First-principles data

Compound  Space group  System  experiment  Method  Computed smallest direct gap [eV]
stishovite (SiO2)  No. 136  (001)-oriented surface, 9.4-Å-thick slab  bulk SiO2 (P42/mnm): optical gap 8.75 eV (single crystal, 290 K, optical absorption threshold)  r²SCAN  3.357
(010)-oriented AuScBaS3 surface  No. 11  7.8-Å-thick slab  -  HSE  2.915
ScSeCl  Pmmn  sheet, 3 layers  -  GW (G0W0 from r²SCAN)  3.205
SnTiHfS6  No. 8  -  -  r²SCAN+D3(BJ)  0.927
SnAg2S2Se  No. 36  -  -  HISS+SOC  1.572
(100)-oriented TiMgLi2O4 surface  No. 119  8.1-Å-thick slab  -  r²SCAN  3.612
(001)-oriented SnBa2Te3 surface  No. 15  4.5-Å-thick slab  -  HISS  1.492
RhTeBr  No. 156  two-dimensional structure, layer count 1  -  HISS  3.159